compound, symmetry, system, method, result, measured
Mn5Si3-type Zr5Si3, P63/mcm, compare: mixture, BEEF-vdW, DFT formation energy E_form (BEEF-vdW) -0.817 eV/atom; BEEF-vdW ensemble standard deviation of the formation energy 0.135 eV/atom; ensemble uncertainty of the reaction energy for formation from the competing phases 19 meV atom⁻¹; ensemble fraction with E < E(competing-phase mixture) 5 %, formation enthalpy = -137.6 kcal/mol (298 K)
orthorhombic chromium oxyhydroxide (CrO(OH)), Cmc2_1, -, r²SCAN+U+rVV10, volume per atom 8.8 A^3/atom, CrO(OH) (Pmn21): volume = 7.70 Å³/atom (diffraction)
orthorhombic CrCsMnSe2, Cccm, -, DFT-HSE06, E_g^HSE06 1.93 eV, -
hexagonal Co3FeGaSe6, P6_3, -, DFT-r2SCAN, calculated E_g^dir 0.70 eV, -
tetragonal Ba7Hf2O11, I4/mmm, -, DFT-r2SCAN, volume per atom 18.4 A^3/atom, -
cubic PtSbTe, P2_13, -, r²SCAN+rVV10, volume per atom 23.7 A^3/atom, -
rhombohedral AuF6Ni, R-3, -, r²SCAN+U, volume per atom 12.5 A^3/atom, -
Hg2S2O6, R-3, -, DFT-r2SCAN, volume per atom 19.1 A^3/atom, -
CrIrSbO6, P-421m, -, DFT-r2SCAN, volume per atom 10.8 A^3/atom, -
rhombohedral Cl3H4N, R3m, -, rev-vdW-DF2, E_f -0.53 eV/atom, -
tetragonal Al3B2O20P5, I-4, -, DFT-r2SCAN, electronic dielectric permittivity ε_el (r2SCAN meta-GGA) 2.31, -
triclinic B2CaO6Si, P1, -, DFT-PBE, E_f -2.65 eV/atom, -
TiVMn2Ga, I4mm, -, DFT-r2SCAN, G 63.4 GPa; elastic modulus 156 GPa, -
tetragonal lutetium oxychloride (LuOCl), P4/nmm, -, G0W0 from r²SCAN (with r²SCAN's spin-orbit coupling added), smallest direct bandgap in single-shot GW (G₀W₀) with spin–orbit effects 7.24 eV; smallest vertical gap minus band gap by single-shot GW including spin-orbit effects 0.15 eV, -
monoclinic AlTe2Tl, C2/m, -, r²SCAN+rVV10, E_f -0.48 eV/atom, -
monoclinic K3Sb3Sn, Cm, -, DFT-HSE06, calculated band gap E_g 0.19 eV, -
Sr2SiSe4, P21/m, -, DFT-r2SCAN, crystallographic density D_x 4.38 g/cc; signed distance to the hull of all other phases (positive above) -25 meV atom⁻¹; cohesive energy 4.23 eV/atom, -
BaCa3Si2O8, P-3, -, DFT-HSE06, calculated E_g^dir 6.61 eV, -
monoclinic FeMn2O6Sb, P2_1/c, -, r²SCAN+U, E_f -1.83 eV/atom, -
MgV4C4, I4/m, -, DFT-PBEsol, volume per atom 10.1 A^3/atom, -
trigonal Ni5Te6Zr3, P31m, -, r²SCAN+rVV10, volume per atom 23.0 A^3/atom, -
rhombohedral GdLaNa2Te4, R-3m, -, r²SCAN+rVV10, crystallographic density D_x 5.38 g/cc; signed distance to the hull of all other phases (positive above) 5 meV atom⁻¹; cohesive energy 4.19 eV/atom, -
hexagonal B2PZr2, P-6m2, -, DFT-r2SCAN, volume per atom 13.5 A^3/atom, -
rhombohedral NbO6Ra2Sc, R-3m, -, DFT-r2SCAN, crystallographic density D_x 7.79 g/cc; cohesive energy 6.36 eV/atom, -